Formula  Space group  Case  Method  Remark  Result  experimental value
KO3Br  R3m  +2.4% isotropic strain within the (0001) plane  r²SCAN  doubtful  lattice constant c 7.958 Å  unstrained KO3Br (R3m): a = 6.01, c = 8.162 Å (295 K, powder X-ray diffraction)
K2O6BrCl  R3m  -  r²SCAN  doubtful  lattice constant c 16.56 Å; mean distance from Br to its 3 nearest neighbours 1.670 Å  -
LiAsF6  R-3  -  r²SCAN  -  lattice constant c 13.04 Å; density 3.617 g/cm³; mean distance to the nearest neighbour 1.776 Å  a = 5.016, c = 13.028 Å (powder XRD)
BN  P-6m2  -2% biaxial strain in the (0001) plane  rev-vdW-DF2  doubtful  lattice constant c 6.515 Å  unstrained BN (α-BN, graphite type, P-6m2): a = 2.504, c = 6.674 Å
strontium nitride hydride  R-3m  uniaxially strained by +1.2% along [11-20]  PBEsol  -  lattice constant c 18.67 Å; density 4.094 g/cm³; mean distance to the nearest neighbour 2.616 Å; shortest distance from N to its first shell of neighbours 2.557 Å; longest distance from N to its first shell of neighbours 2.575 Å; mean transverse strain -0.269 %  -
hexagonal diamond Si  P63/mmc  +1.6% uniaxial strain along [11-20]  PBEsol  -  lattice constant c 6.313 Å; density 2.304 g/cm³; mean distance to the nearest neighbour 2.349 Å; shortest distance from Si to its first shell of neighbours 2.349 Å; longest distance from Si to its first shell of neighbours 2.368 Å; mean transverse strain -0.318 %  unstrained Si (α): density = 2.33 g/cm³ (298 K); unstrained Si (δ, hP4, P63/mmc): a = 3.8, c = 6.28 Å (metastable, decompressed from β-Si)
beryllium  P63/mmc  -1.5% isotropic strain within the (10-10) plane  PBEsol  -  lattice constant c 3.511 Å; density 1.963 g/cm³; mean distance to the nearest neighbour 2.180 Å; shortest distance from Be to its first shell of neighbours 2.180 Å; longest distance from Be to its first shell of neighbours 2.250 Å; strain normal to the (10-10) plane 0.332 %  unstrained Be (hcp, P63/mmc): density = 1.86 g/cm³; unstrained Be (hexagonal, P63/mmc): a = 2.29, c = 3.58 Å
WC-type NbN  P-6m2  +2% uniaxial strain along [11-20]  PBEsol  -  lattice constant c 2.850 Å; density 8.241 g/cm³; mean distance to the nearest neighbour 2.211 Å; shortest distance from Nb to its first shell of neighbours 2.211 Å; longest distance from Nb to its first shell of neighbours 2.229 Å; mean transverse strain -0.444 %  unstrained NbN (WC type, P-6m2): a = 2.95, c = 2.772 Å (N-deficient, NbN0.80-NbN0.90); unstrained NbN (hexagonal): density = 8.4 g/cm³
stishovite (SiO2)  P42/mnm  -1% uniaxial strain along [100]  PBEsol  -  lattice constant c 2.679 Å; density 4.276 g/cm³; mean distance to the nearest neighbour 1.763 Å; shortest distance from Si to its first shell of neighbours 1.763 Å; longest distance from Si to its first shell of neighbours 1.805 Å; mean transverse strain 0.283 %  unstrained SiO2 (stishovite, P42/mnm): a = 4.18, c = 2.66 Å (298 K), density = 4.28 g/cm³ (ambient conditions)
CdZnS2  P63mc  -  PBEsol  doubtful  lattice constant c 13.04 Å  -
SnSi3  P-4m2  -2.4% uniaxial strain along [100]  r²SCAN  -  lattice constant c 5.801 Å; density 3.655 g/cm³; mean distance to the nearest neighbour 2.421 Å; shortest distance from Si to its first shell of neighbours 2.372 Å; longest distance from Si to its first shell of neighbours 2.559 Å; mean transverse strain 0.492 %  -
PtCd  P4/mmm  -  r²SCAN  doubtful  lattice constant c 3.863 Å  -